Computed values

Task: estimate the GGA-PBE result for In3B3P4As2 (Cm, monoclinic).
Answer: formation energy per atom 0.14 eV/atom

Task: estimate the LDA result for GeO2 (C2/c, monoclinic) (remark: doubtful: it includes the strain energy of another functional's geometry).
Answer: formation energy per atom -1.87 eV/atom
Experimentally, GeO2 (hexagonal, P3121) has a formation enthalpy of -1.917 eV/atom.

Task: estimate the HSE06@PBE result for monoclinic HfO2 ((001) in-plane biaxial strain of -1%).
Answer: calculated minimum vertical band gap 5.961 eV
When unstrained HfO2 (monoclinic, P21/c) is measured, the smallest direct gap is 5.61 eV (powder, 300 K, diffuse reflectance).

Q: What does GGA-PBE give for Al2LuLaO6 (I-42m, tetragonal) ((001) in-plane biaxial strain of +2%) (remark: doubtful)?
A: The orientationally averaged effective hole mass (harmonic average) is 1.334 m_e.